Computed values

4H-germanium (P63/mmc, hexagonal) (-1.2% biaxial strain in the (0001) plane) was studied in Tersoff (force field), where its strain energy equals 3.827 meV/atom and its average in-plane stress (tensile positive) equals -2.304 GPa. Within GFN1-xTB (tight binding), rutile (titanium dioxide) (+1.2% biaxial strain in the (110) plane) is found to have a hole eff. mass (directional harmonic avg.) of 0.836 m_e, a strain energy of 2.910 meV/atom and an average in-plane stress (tensile positive) of 4.102 GPa. In the lab, unstrained TiO2 (anatase, I41/amd) shows a hole mass of 0.8 m_e (298 K). RbZn2BO3Cl2 (R32) was studied in SCAN, where its atomic volume equals 21 Å³ per atom. A 2D sheet of ordered Sn0.5Si0.5SSe (+2.4% biaxial strain in its plane) was studied in PBEsol+SOC, where its theoretical direct gap Eg,dir equals 0.588 eV. Within HSE06@PBE, In5GaP6 (Pm) (-1.5% uniaxial strain along [010]) is found to have a theoretical direct gap Eg,dir of 1.484 eV. Within GGA-PBE, Ti3WSi8 (Amm2) (+2% uniaxial strain along [100], other dimensions held) is found to have a mean NN distance of 2.523 Å, a smallest first-neighbour distance of titanium of 2.589 Å and a longest Ti bond length in the first coordination shell of 2.820 Å. Within GGA-PBEsol, rosiaite-type calcium metaantimonate is found to have a unit-cell parameter a of 5.277 Å, a c of 5.020 Å, a crystal density of 5.206 g/cm3, a mean NN distance of 2.051 Å, a smallest first-neighbour distance of oxygen of 2.008 Å and a longest O bond length in the first coordination shell of 2.008 Å. Experiment gives it a = 5.241, c = 5.022 Å. tetragonal rubidium tetrafluoroborate (RbBF4) (P4/mbm, tetragonal) was studied in GGA-PBE, where its formation energy per atom equals -2.4 eV atom⁻¹. Experimentally, RbBF4 (Pnma) has a formation enthalpy of -1880 kJ/mol. Within GGA-PBEsol, orthorhombic Si4W3Zr (Pmm2, orthorhombic) (+3% shear strain between [001] and [010]) is found to have a mean NN distance of 2.528 Å, a smallest first-neighbour distance of tungsten of 2.461 Å and a longest W bond length in the first coordination shell of 2.723 Å. trigonal AlGaNP (P3m1, trigonal) (+3% uniaxial strain along [0001]) was studied in PET-OMat-S (machine-learned potential), where its lowest optical phonon frequency at Γ (imaginary shown as negative) equals 134.1 cm⁻¹. Within GGA-PBE, orthorhombic ordered Ta1.5Nb1.5Si2 (Amm2, orthorhombic) (+0.8% biaxial strain in the (001) plane) is found to have a mean density of states in a window of roughly ±0.2 eV centred on EF of 0.632 states/eV per atom, a strain energy of 2.150 meV/atom and an average in-plane stress (tensile positive) of 2.858 GPa. Within PET-OMAD-S (machine-learned potential), trigonal CGeSi2 (P3m1, trigonal) (+3% biaxial strain in the (0001) plane, other dimensions held) is found to have a strain energy of 16.73 meV/atom and an average in-plane stress (tensile positive) of 5.694 GPa. alpha-gallium oxide (R-3c, rhombohedral) (+1% biaxial strain in the (0001) plane, other dimensions held) was studied in HSE06@PBE, where its theoretical energy band gap equals 3.7 eV. Experimentally, unstrained Ga2O3 (α, corundum, R-3c) has a band gap of 5.1 eV. Within GGA-PBE, HfTa2NbC4 (Cmmm) (+3% uniaxial strain along [100], other dimensions held) is found to have a mean density of states in a window of roughly ±0.2 eV centred on EF of 0.311 states/eV per atom, a strain energy of 16.59 meV/atom and an axial stress under uniaxial loading (tensile positive) of 15.01 GPa. Within DFT-LDA, monoclinic ordered In0.75Ga0.25N (Pm, monoclinic) (remark: doubtful: the gap is so narrow that the bands may be crossed or inverted) is found to have a theoretical direct gap Eg,dir of 0.080 eV. cubic ScTaTi4 (F-43m, cubic) was studied in GGA-PBEsol, where its magnetic moment equals 1.1 μB per atom.